C₆H₅IN₂ (#2) by r2SCAN+D4 (remark: doubtful) -> electron band mass 4.38 m0
C6N4 (P21/c) by GLLB-SC -> electron band mass 1.49 m0
SnSiO4 (P312), +3% biaxial strain in the (0001) plane, other dimensions held by mBJ -> electron band mass 0.93 m0
TaK₃SeTe₃ (#160), +1% uniaxial strain along [0001], other dimensions held by DFT (PBEsol) -> electron band mass 0.94 m0
scandium oxybromide (#12) by revTPSS -> electron band mass 2.51 m0
C₆H₁₁NSe₅ (#1), at 2 GPa by r2SCAN+D3(BJ)-ATM -> electron band mass 1.37 m0
wurtzite InP (P63mc), +0.75% shear strain between [0001] and [1-100] by r2SCAN meta-GGA -> electron band mass 0.08 m0 [measured: InP (P63mc): electron mass 0.078 m_e (nanostructure, along c, magneto-photoluminescence up to 29 T)]
NaLi2InF6 (R3) by r2SCAN meta-GGA -> electron band mass 0.69 m0
PbGe₂Cl₆ (#12), -3% uniaxial strain along [100] by r2SCAN meta-GGA -> electron band mass 0.53 m0
TiSi₂O₆ (#21), at 5 GPa by optB88-vdW (remark: doubtful) -> electron band mass 2.82 m0
antimony pentachloride (#14) by vdW-DF-cx -> electron band mass 0.99 m0
B1 aluminum nitride by DFT-LDA -> electron band mass 0.40 m0
Sr2Pb4O4BrCl3 (P1) by r2SCAN+rVV10 -> electron band mass 0.55 m0
Cd₃Mg₃S₄Se₂ (#156), +3% biaxial strain in the (0001) plane by DFT (PBEsol) -> electron band mass 0.16 m0
francium potassium bromide (Fr₃KBr₄) (#65) by rSCAN -> electron band mass 0.36 m0
rubidium sodium lanthanum fluoride (Rb₂NaLaF₆) (#87) by DFT (PBEsol) -> electron band mass 0.51 m0
CsScS2 (P63/mmc), at 1 GPa by r2SCAN meta-GGA -> electron band mass 0.56 m0
BaSrAgBi (F-43m) by HSE06 hybrid DFT (remark: doubtful: the gap is so narrow that the bands may be inverted) -> electron band mass 0.13 m0
cadmium mercury sulfide (Cd₃HgS₄) (#38), +0.75% biaxial strain in the (010) plane by DFT-LDA -> electron band mass 0.10 m0
ZrO2 (P42/nmc), +1.5% shear strain between [100] and [001] by TASK -> electron band mass 0.86 m0
zircon-type lutetium orthovanadate (#141) by HLE16 -> electron band mass 1.62 m0
CIN (#59), at 1.5 GPa by rVV10 (remark: doubtful) -> electron band mass 1.77 m0
C₆H₁₂N₂PdS₄ (#2), at 3 GPa by r2SCAN+D3(BJ) (remark: doubtful) -> electron band mass 4.74 m0
beryllium mercury selenide (Be₃HgSe₄) (#215) by HSE06 hybrid DFT -> electron band mass 0.17 m0
3R-molybdenum disulfide (#160), +6.75% shear strain between [11-20] and [0001] by r2SCAN+D3(BJ) (remark: doubtful) -> electron band mass 0.66 m0 [measured: MoS2 (P63/mmc): electron mass 0.85 m_e (approximate, electron-doped surface layer, density of order 1e13 cm-2, ARPES)]
beta-SnSe (Cmcm) by r2SCAN+rVV10 (remark: doubtful: the gap is so narrow that the bands may be inverted) -> electron band mass 0.19 m0
C₃H₉In (#86), at 3 GPa by mTASK -> electron band mass 1.36 m0
Zr₂Hf₂S₇Se (#156), +2% uniaxial strain along [0001], other dimensions held by mTASK -> electron band mass 0.71 m0
Zr2Pt2GaBi (I-42d), +2% biaxial strain in the (110) plane by DFT (PBEsol) -> electron band mass 0.79 m0
AlGeTaO₆ (#102) by DFT (PBEsol) -> electron band mass 0.70 m0
Mo₃S₄Se₂ (#8), at 6 GPa by rev-vdW-DF2 (remark: doubtful) -> electron band mass 0.54 m0
Mg2LiAlTe4 (I-42m) by DFT (PBEsol) -> electron band mass 0.22 m0